[LDA] Ni3Au4 [Cm], spins alternating (010) planes: net spin moment = 0.00 μB/atom
[PBEsol] AsK2Li [P6_3/mmc]: conduction-band effective mass = 0.14 m_e
[PET-OMat-S (machine-learned potential)] Li6S2HCl [C2]: cell volume per atom = 17.1 Å³ per atom
[LDA] AlNb6P [Pm-3]: enthalpy of formation = -0.35 eV/atom
[PBE+D3(BJ)] Al4As3Ga2Sb3 [Cm] (remark: doubtful): hole effective mass (harmonic mean over directions) = 0.144 m_e
[r2SCAN] Li12Mn4SO11 [Amm2], +3% biaxial strain in the (010) plane (remark: not the ground state): maximum atom-resolved spin moment = 3.079 μB
[RPBE] LiGa [Fd-3m] (remark: doubtful: it includes the strain energy of another functional's geometry): enthalpy of formation = -0.31 eV/atom; vs measured: formation enthalpy = -69 kJ/mol, or -0.36 eV per atom (by direct reaction calorimetry)
[PBEsol] AgH8Li2N4Na [C2], +1.2% uniaxial strain along [001]: longest N bond length in the first coordination shell = 1.038 Å, strain averaged over the two transverse directions = -0.304 %
[PBEsol] InN4Sc2Y [Cm]: cell volume per atom = 12.3 Å³ per atom
[RPBE] Bi2LaLi3 [P-3m1], -1% biaxial strain in the (0001) plane: lowest zone-centre optic mode frequency (negative when imaginary) = 59.29 cm-1
[PBE] CoNiPd2 [P4/mmm], +3% biaxial strain in the (110) plane: net spin moment = 0.85 μB/atom
[PBE+D3(BJ)] AlInSe2 [Cm], -2% uniaxial strain along [100]: lattice constant a = 11.14 Å, b = 3.943 Å, c-axis lattice parameter = 14.09 Å, mass density = 5.128 g/cm³, mean nearest-neighbour distance = 2.553 Å, shortest bond length from In to its first coordination sphere = 2.652 Å
[SCAN] AlGaNSb [Pc]: DOS near E_F (about ±0.4 eV) = 0.114 states/eV per atom
[LDA] RbGaF4 [I-4m2]: calculated direct gap E_g,dir = 5.396 eV
[r2SCAN+D3(BJ)] NdLaTe6, sheet: maximum atom-resolved spin moment = 3.141 μB
[PBEsol] GeO8SiSn2 [Cmm2], +3% biaxial strain in the (010) plane: calculated direct gap E_g,dir = 0.747 eV
[PET-MAD-S 1.6+D3(BJ) (machine-learned potential)] w-BN [P6_3mc], +2% uniaxial strain along [0001], other dimensions held: elastic strain energy = 7.331 meV/atom, uniaxial stress (+ tensile, − compressive) = 19.41 GPa
[PET-OMat-S (machine-learned potential)] InNaSTe [I2_12_12_1] (remark: doubtful: it relaxed to a cell whose proportions differ from the given one's by over 8%): enthalpy of formation = -0.73 eV/atom
[rVV10] SnTe4Zr [P-3m1], +1% biaxial strain in the (0001) plane, other dimensions held: calculated energy gap = 0.00 eV
[r2SCAN] Li2TiMoO6 [P4/mmm] (remark: doubtful: so small a gap may close between the k-points): calculated energy gap = 0.02 eV
[GFN1-xTB (tight binding)] hexagonal close-packed Ag: cell volume per atom = 18.9 Å³ per atom; vs measured: volume = 17.81 Å³/atom (diffraction)
[RPBE] Ta3VC4 [C2/m], C2/m order (remark: doubtful: it includes the strain energy of another functional's geometry): energy relative to the ordered P21/m structure = -3.752 meV/atom
[PBE] S4TiV, 2D slab: DOS near E_F (about ±0.2 eV) = 0.548 states/eV per atom, spin polarization near the Fermi level = 9.61 %, maximum atom-resolved spin moment = 0.168 μB
[PW91] Hg2PCl [R3m] (remark: doubtful: it includes the strain energy of another functional's geometry): enthalpy of formation = -0.14 eV/atom